Calculated properties

ordered MgS0.5Se0.25Te0.25 (P3m1, no. 156) / PET-OMat-S (machine-learned potential) (remark: without LO-TO splitting) / highest optical phonon frequency at Γ 350 cm-1
ordered Zr0.75Hf0.25O2 (P-4m2, no. 115), +3% (110) biaxial strain, out-of-plane dimension fixed / DFT-PBE / calculated bandgap 4.1 eV
HfSiO4 (hafnium(IV) silicate) (P-421m, no. 113) / SevenNet-0 (machine-learned potential) / E_f -3.0 eV atom⁻¹ [measured: HfSiO4 (I41/amd): formation enthalpy -2050 kJ/mol (powder, 298 K, drop solution calorimetry)]
Mg2TiO4 (dimagnesium titanate) (Fd-3m, no. 227), constrained to the Mg2SiO4 lattice / PBE+U / calculated bandgap 4.9 eV
Mo6GaAs (Pm-3) / PET-OMAD-S (machine-learned potential) / compression modulus 236 GPa
Ti4MgO8 (R-3m, no. 166), (0001)-plane biaxial strain: +0.5% / GFN1-xTB (tight binding) / V/N 10 Å³ per atom
beta-Si3N4 (P63/m), +2% biaxial strain in the (10-10) plane / GFN1-xTB (tight binding) / V/N 12 Å³ per atom [measured: unstrained Si3N4 (P63/m): volume 10.42 Å³/atom (diffraction)]
HfO2 (hafnium(IV) oxide) (P42/nmc, no. 137) / DFT-PBE (remark: doubtful) / mh* (harmonic average over directions) 1.231 m_e
AlB3N4 (Imm2, no. 44), under 1.5 GPa pressure / GFN1-xTB (tight binding) / V/N 10 Å³ per atom
ordered Cd0.875Hg0.125Se (Cm, no. 8) / DFT-PBEsol / mh* (harmonic average over directions) 0.112 m_e
MoSiC2 (P-4m2, no. 115) / PET-OMat-S (machine-learned potential) / V/N 12 Å³ per atom
ordered NiGe0.5Si0.5 (Pmc21, no. 26), (001)-plane biaxial strain: +3% / PBE+rVV10L / DOS near EF (about ±0.2 eV) 0.354 states/eV per atom / strain energy 15.99 meV per atom / average in-plane stress (tensile positive) 6.234 GPa
TaNb2P3 (Amm2) / optB88-vdW / V/N 16 Å³ per atom
MnCo3Ni (R3m) / AM05 / DOS near EF (about ±0.2 eV) 1.377 states/eV per atom / spin polarization near EF -20.19 % / highest spin magnetic moment among all atomic sites 1.529 μB
AuCs2SbBr6 (P4/mmm, no. 123) / DFT-r2SCAN / V/N 36 Å³ per atom
ordered Sc0.5In0.25Al0.25N (C2/m, no. 12), +2.4% [100] uniaxial strain, lateral dimensions fixed / PET-OMat-S (machine-learned potential) / frequency of the lowest Γ-point optical mode (negative values denote imaginary frequencies) 127.6 cm-1
ordered Mg0.5Zn0.5SiO3 (R3, no. 146), (10-10)-plane biaxial strain: +1.5% / DFT-PBEsol / c 13.90 Å / density 4.397 g cm⁻³ / avg. NN distance rNN 1.825 Å / smallest first-neighbour distance of oxygen 1.766 Å / maximum first-shell bond length around oxygen 2.035 Å / strain perpendicular to the (10-10) plane -0.818 %
SnTe (stannous telluride) (R3m, no. 160) / PET-OMat-S (machine-learned potential) / C44 23.34 GPa / νH 0.253 / polycrystalline longitudinal sound velocity 2.748 km s⁻¹ / transverse acoustic velocity vT in polycrystalline form 1.580 km s⁻¹ / Debye temperature ΘD from the average sound velocity 162.5 K [measured: SnTe (Fm-3m): Poisson's ratio 0.267 (isotropic average of measured elastic constants), longitudinal speed of sound 3250 m/s (ultrasonic pulse echo), transverse speed of sound 1838 m/s; SnTe (cubic, Fm-3m): Debye temperature 140 K]
La4Se3S (Pm-3m), on the lattice of Lu4Se3S / WC / calculated bandgap 0.0 eV
Sn3S4Se2 (P-3m1, no. 164) / DFT-HSE06 / calculated bandgap 1.4 eV
ordered W0.5Mo0.5Te2 (P-6m2, no. 187), (0001)-plane biaxial strain: -1.6% / rev-vdW-DF2 / unit-cell edge length a 3.493 Å / c 14.22 Å / density 8.732 g cm⁻³ / avg. NN distance rNN 2.732 Å / smallest first-neighbour distance of molybdenum 2.729 Å / maximum first-shell bond length around molybdenum 2.729 Å
W2Se3Te (P3m1), P3m1 order with 6% unlike pairs / rev-vdW-DF2 / unit-cell edge length a 3.359 Å / c 13.35 Å / density 9.323 g cm⁻³ / avg. NN distance rNN 2.581 Å
GeSSe (P3m1) / r2SCAN+D3(BJ) (remark: without LO-TO splitting) / highest optical phonon frequency at Γ 369 cm-1
Ga7P4As3 (Cm) / PET-OMAD-S (machine-learned potential) / Hill shear modulus 41.66 GPa / VRH-averaged elastic modulus E 104.7 GPa